HSEsol run on gurimite (Ba3O8V2) (remark: without LO-TO splitting) finished: top optical phonon = 912 cm⁻¹
revTPSS run on CeSi in Pnma, #62 finished: energy of formation = -0.70 eV per atom
AM05 run on CdSb-type SbZn finished: bulk modulus = 54 GPa [experiment: bulk modulus = 54.75 GPa (single crystal, 300 K, Hill average of ultrasonic elastic constants)]
G₀W₀@HSE06 run on Al14Ca12O33 in I-4, #82, on the r2SCAN structure finished: computed least direct gap = 4.31 eV [experiment: Al14Ca12O33 (C12A7, I-43d): band gap = 7.0 eV]
HLE17 run on BiCu3S3 in P212121, #19, on the r2SCAN structure finished: computed band gap = 1.27 eV [experiment: optical gap = 1.4 eV (direct forbidden Tauc fit, optical absorption)]
LAK run on bcc Ta finished: isotropic shear modulus = 65.5 GPa, isotropic Young's modulus = 177 GPa, isotropic Poisson's ratio = 0.348, elastic constant C11 = 249 GPa, elastic constant C12 = 166 GPa, elastic constant C13 = 166 GPa [experiment: shear modulus = 68.65 GPa, Young's modulus = 186 GPa (bulk), Poisson's ratio = 0.3386 (298 K, quasi-isotropic), C11 = 260.9 GPa (single crystal, 300 K, adiabatic), C12 = 161 GPa (bcc)]
revPBE+D3 run on rock-salt ClLi finished: isotropic shear modulus = 28.5 GPa, isotropic Young's modulus = 68.6 GPa, isotropic Poisson's ratio = 0.201, elastic constant C11 = 75.3 GPa, elastic constant C12 = 19.8 GPa, elastic constant C13 = 19.8 GPa [experiment: shear modulus = 19.23 GPa (rock salt, 295 K, Hill average of measured single-crystal constants, ultrasonic pulse), Young's modulus = 47.97 GPa (NaCl structure, polycrystal, 298 K, Voigt-Reuss-Hill average of single-crystal constants, from single-crystal elastic constants), Poisson's ratio = 0.248 (NaCl structure, polycrystal, 298 K, Voigt-Reuss-Hill average of single-crystal constants, from single-crystal elastic constants), C11 = 49.4 GPa (rock-salt, single crystal, 298 K), C12 = 22.23 GPa (NaCl type, single crystal, 299 K)]
r²SCAN+rVV10 run on beta-O2Pb in P42/mnm, #136 finished: volume = 14.0 Å³ per atom [experiment: volume = 13.87 Å³/atom (diffraction)]
rVV10 run on InNbO4 in P2/c, #13 finished: volume = 12.6 Å³ per atom [experiment: volume = 11.96 Å³/atom (diffraction)]
PBE run on CsTmCdTe3 in Cmcm (remark: 4f levels left out) finished: computed band gap = 1.55 eV [experiment: band gap = 2.01 eV (orthorhombic)]
PBEsol run on Hg3AsS4Cl in P63mc finished: lattice constant a = 7.443 Å, lattice constant c = 8.972 Å [experiment: a = 7.451, c = 9.003 Å (hexagonal)]
optB88-vdW run on CePt2 in Fd-3m, #227 finished: volume = 19.6 Å³ per atom
BEEF-vdW run on Cr5Si3 in I4/mcm finished: net moment = 0.00 μB per atom
rev-vdW-DF2 run on A15 IrV3 finished: volume = 13.4 Å³ per atom [experiment: volume = 13.70 Å³/atom (diffraction)]
MACE-MPA-0 (a learned potential that was trained on PBE), at its own relaxed structure and not DFT's run on beta-Ge3N4 in P63/m, #176 finished: energy of formation = -0.05 eV per atom [experiment: Ge3N4 (phase not stated): formation enthalpy = -65.3 kJ/mol (298 K)]
HSEsol run on ISbSe in Pnma, #62 finished: computed least direct gap = 2.00 eV
HSE06 run on Bi6Cu3IS10 in Pnma, #62, on the r2SCAN structure finished: computed least direct gap = 1.37 eV
RPBE run on PdZr in Cmcm, #63 finished: energy of formation = -0.64 eV per atom [experiment: PdZr (Cm): formation enthalpy = -122.6 kJ/mol (high-temperature mixing calorimetry at 1400 K)]
PBEsol run on Bi2Mo2O9 in P21/c, #14 (remark: the highest of several in any direction) finished: LO phonon at Γ = 907 cm⁻¹
MS2 run on cubic AlN in F-43m, #216 finished: computed band gap = 3.65 eV [experiment: band gap = 5.4 eV (zincblende, 298 K)]
QSGW with the vertex run on galena (PbS) in Fm-3m, #225, on the r2SCAN+rVV10 structure finished: computed band gap = 0.98 eV [experiment: band gap = 0.4 eV (galena)]
r²SCANh run on Br3CsMn in P63/mmc, #194 finished: isotropic shear modulus = 6.23 GPa, isotropic Young's modulus = 16.4 GPa, isotropic Poisson's ratio = 0.321, elastic constant C11 = 28.1 GPa, elastic constant C12 = 9.7 GPa, elastic constant C13 = 5.4 GPa
revPBE run on Nb3Au in Pm-3n finished: net moment = 0.00 μB per atom
rev-vdW-DF2 run on chalcopyrite AgAlSe2 finished: computed band gap = 1.06 eV [experiment: band gap = 2.55 eV (chalcopyrite)]